Compound & Symmetry & System & Method & Remark & Result & lab value \\
\hline
trigonal ErGdFe$_4$ & P-3m1, #164 & - & PBE+U & - & average volume per atom 16.2 Å³ per atom & - \\
trigonal HfSSe & P3m1, #156 & +2% uniaxial strain along [11-20] & LDA & - & calculated min. direct gap 1.283 eV & - \\
Ba3Mn2Se8 & R-3m & - & PBEsol & - & mass density 5.384 g/cm³; average distance from each atom to its closest neighbor 2.448 Å; a 6.714 Å; c-axis lattice parameter 27.34 Å; avg. 1NN shell distance (Se site) 2.215 Å & - \\
Si6C5Ge & Cm & +4.5% shear strain between [100] and [010] & PBE & - & near-Fermi-level density of states (DOS, window half-width ≈ 0.4 eV) 0.086 states/eV per atom; strain-induced change in total energy 7.362 meV per atom; shearing stress 4.328 GPa & - \\
hexagonal Ti$_6$GaPb & P-6m2, #187 & +3% uniaxial strain along [11-20], other dimensions held & PBE & - & average distance from each atom to its closest neighbor 2.892 Å; minimum distance from Pb to its nearest neighbors 2.936 Å; d$_{max}$ from Pb to its first coordination shell 3.016 Å & - \\
Ge & Ia-3 & +3% biaxial strain in the (110) plane, other dimensions held & PBEsol & - & near-Fermi-level density of states (DOS, window half-width ≈ 0.2 eV) 0.207 states/eV per atom; strain-induced change in total energy 17.42 meV per atom; mean biaxial stress (tension positive) 4.158 GPa & - \\
Co9 Nd1 Si2 & No. 141 & - & PBE & - & a 9.711 Å; c-axis lattice parameter 6.303 Å & a = 9.794 Å (BaCd11-derived tetragonal, polycrystal, along a, X-ray diffraction) \\
rhombohedral RuH$_3$ & R-3c, #167 & - & PBE & - & a 4.360 Å; c-axis lattice parameter 9.445 Å; mass density 6.669 g/cm³; average distance from each atom to its closest neighbor 1.744 Å; minimum distance from Ru to its nearest neighbors 1.744 Å; d$_{max}$ from Ru to its first coordination shell 1.744 Å & - \\
wurtzite InP & P6$_3$mc, #186 & - & r2SCAN+D4 & - & average volume per atom 25.5 Å³ per atom & InP (F-43m): volume 25.27 Å³/atom (diffraction) \\
hexagonal MnTe & P6$_3$/mmc, #194 & -1.5% biaxial strain in the (0001) plane & PBE & - & magnetization M 0.00 Bohr magnetons per atom & - \\
monoclinic MoIrGe$_2$ & P2$_1$, #4 & -1.6% biaxial strain in the (001) plane & PBE & - & near-Fermi-level density of states (DOS, window half-width ≈ 0.2 eV) 0.613 states/eV per atom & - \\
hexagonal MoReSe$_4$ & P-6m2, #187 & - & PW91 & doubtful: it includes the strain energy of another functional's geometry & ΔH$_f$ -0.33 eV/atom & - \\
GeSb$_2$Se$_4$ & - & two-dimensional crystal, -2% biaxial strain in its plane & rev-vdW-DF2 & doubtful & E$_{vac}$ − E$_{CBM}$ 5.37 eV & - \\
cubic spinel ZnAl$_2$S$_4$ & - & +1.6% uniaxial strain along [110], other dimensions held & PBE & - & average distance from each atom to its closest neighbor 2.386 Å; minimum distance from Al to its nearest neighbors 2.432 Å; d$_{max}$ from Al to its first coordination shell 2.447 Å & - \\
HfNiSi$_{4}$Zr & Cmcm & - & PBE & - & a 3.687 Å; b-axis length 32.52 Å; c-axis lattice parameter 3.673 Å & - \\
WNb2CrN4 & P-3m1 & - & HSE06 & not the ground state & calculated bandgap 0.00 eV & - \\